First-principles data

r²SCAN gives VN (P6$_{3}$/mmc, #194) ((0001) in-plane biaxial strain of -1%) a lattice constant a of 2.721 Å, a lattice constant c of 5.294 Å, a density of 6.353 g/cm³, a mean distance to the nearest neighbour of 2.054 Å, a shortest distance from V to its first shell of neighbours of 2.054 Å and a longest distance from V to its first shell of neighbours of 2.054 Å. Experimentally, unstrained VN (rocksalt, Fm-3m) has a density of 6.04 g/cm³ (X-ray density).

r²SCAN gives MgCuCrO4 (Pnma) a largest spin moment on one atom of 1.610 μB.

GGA-PBEsol predicts that Ga$_{2}$AlIn$_{3}$P$_{6}$ (P31m, #157) ((0001) in-plane biaxial strain of -1%) has a mean electron effective mass of 0.12 electron masses.

GGA-PBEsol gives Fe$_{3}$Co$_{2}$ (R$\bar{3}$m, #166) a density of states within about 0.2 eV of the Fermi level of 1.079 states/eV per atom, a spin polarisation near the Fermi level of -66.71 % and a largest spin moment on one atom of 2.592 μB.

GGA-PBEsol predicts that orthorhombic NaBF$_{4}$ (under +3.6% shear between [010] and [001]) has a static dielectric constant of 5.

LDA predicts that anti-K2NiF4-type Ca$_{4}$Sb$_{2}$O has an elastic constant C33 of 104.1 GPa, an elastic constant C44 of 31.62 GPa, a Poisson's ratio (Hill average) of 0.221, a longitudinal speed of sound in a polycrystal of 5.118 km/s, a transverse speed of sound in a polycrystal of 3.063 km/s and an elastic Debye temperature of 349.5 K.

rev-vdW-DF2 predicts that a free-standing 2D crystal of ordered GeSe$_{0.5}$Te$_{0.5}$ (remark: doubtful) has a mean electron effective mass of 0.37 electron masses.

MACE-MPA-0+D3(BJ) (machine-learned potential) predicts that ordered LuGa$_{0.5}$In$_{0.5}$O$_{3}$ (P$\bar{6}$m2, #187) (remark: without LO-TO splitting) has a highest zone-center phonon frequency of 678 cm⁻¹.

LDA predicts that PtTe$_{2}$ (P$\bar{3}$m1, #164) (under 1.5 GPa) has a density of states within about 0.2 eV of the Fermi level of 0.411 states/eV per atom.

vdW-DF predicts that Ag$_{2}$WZrS$_{4}$ (P3m1, #156) has a volume of 20 Å³ per atom.

GGA-PBE gives IrMn$_{3}$Ba$_{2}$ (Ama2, #40) a largest spin moment on one atom of 3.730 μB.

PET-OMAD-S (machine-learned potential) gives Li2HgSn (F-43m) a formation energy of -0.4 eV per atom.

GGA-PBE gives Fe$_{4}$Cr$_{4}$V$_{4}$Er (I4/mmm, #139) a formation energy of 0.0 eV per atom.

PET-OMAD-S (machine-learned potential) gives wurtzite InSb ((0001) in-plane biaxial strain of +2%) a lowest optical phonon at the zone centre (negative if imaginary) of 31.39 cm⁻¹.

optB88-vdW predicts that Nb$_{7}$Zr (P2/m, #10) ((100) in-plane biaxial strain of -2.25%) has a density of states within about 0.2 eV of the Fermi level of 1.435 states/eV per atom.

HSEsol gives TiRb$_{2}$F$_{6}$ (P$\bar{3}$m1, #164) a calculated smallest direct gap of 6.946 eV.

GGA-PBE gives YSi$_{2}$NbO$_{8}$ (I$\bar{4}$, #82) ((001) in-plane biaxial strain of -1.2%) a volume of 10 Å³ per atom.

GLLB-SC gives ordered Sr$_{0.5}$Ca$_{0.5}$S (P4/mmm, #123) (remark: doubtful) a mean electron effective mass of 0.45 electron masses.

r²SCAN predicts that ordered Si$_{0.5}$Ge$_{0.25}$Sn$_{0.25}$ (P3m1, #156) (remark: without LO-TO splitting) has a highest zone-center phonon frequency of 385 cm⁻¹.

GGA-PBEsol predicts that PdTi$_{2}$ZrSi$_{4}$ (Pm, #6) has a formation energy of -0.7 eV per atom.

GGA-PBEsol gives orthorhombic TiBaO$_{3}$ ((001) in-plane biaxial strain of -2.4%) a mean electron effective mass of 0.63 electron masses. When unstrained TiBaO3 (P4mm) is measured, the electron mass is 6.5 m_e.

PET-MAD-S 1.6 (machine-learned potential) predicts that ordered RuSn$_{0.75}$Si$_{0.25}$ (R3, #146) (remark: without LO-TO splitting) has a highest zone-center phonon frequency of 349 cm⁻¹.

PBE0@PBE predicts that CdSrF$_{4}$ (R$\bar{3}$m, #166) has a calculated smallest direct gap of 7.494 eV.

SevenNet-l3i5 (machine-learned potential) predicts that HfS2 (I41/amd) (remark: without LO-TO splitting) has a highest zone-center phonon frequency of 322 cm⁻¹. Experimentally, HfS2 (P-3m1) has a highest zone-centre phonon of 336 cm⁻¹ (single crystal, Raman scattering).

HSEsol gives TiSn2S2Se4 (P3m1) (-1% uniaxial strain along [11-20]) (remark: doubtful: the step to a band edge, which was taken from another method's bands, may not hold here) a calculated smallest direct gap of 0.755 eV.

PBE+U gives KNbV2O8 (R-3) a volume of 17 Å³ per atom.

r²SCAN predicts that BaSrHfTiO6 (P4/nmm) (-2.25% biaxial strain in the (001) plane, other dimensions held) has an energy relative to the unstrained cell of 19.71 meV/atom and a mean in-plane stress, positive in tension of -11.17 GPa.

SCAN gives CoGe$_{2}$ (P$\bar{3}$m1, #164) (remark: doubtful: it includes the strain energy of another functional's geometry) a formation energy of 0.1 eV per atom.

r²SCAN predicts that WSnO$_{5}$ (Pm, #6) has a calculated band gap of 1.0 eV.

MACE-MPA-0 (machine-learned potential) gives Ag$_{5}$NBr$_{2}$ (R$\bar{3}$m, #166) a volume of 22 Å³ per atom.

LDA gives NiCoTe$_{2}$ (P$\bar{3}$m1, #164) (under 20 GPa) a density of states within about 0.2 eV of the Fermi level of 0.651 states/eV per atom and a mean Fermi velocity of 3.744 10⁵ m/s.

PBE+D3(BJ) predicts that alpha-cristobalite SiO$_{2}$ (remark: doubtful: it includes the strain energy of another functional's geometry) has an energy relative to the P6422 structure of -7.72 meV/atom.